| formula | symmetry | case | method | result | expt. |
|---|---|---|---|---|---|
| ordered GaTe0.5Se0.5 | P-3m1, no. 164 | - | MACE-MPA-0+D3(BJ) (machine-learned potential) | compression modulus 32 GPa | - |
| body-centered cubic molybdenum | - | at 4.5 GPa | rev-vdW-DF2 | mean atomic volume 15.5 Å³/atom | Mo (Im-3m) at ambient pressure: volume = 15.58 Å³/atom (diffraction) |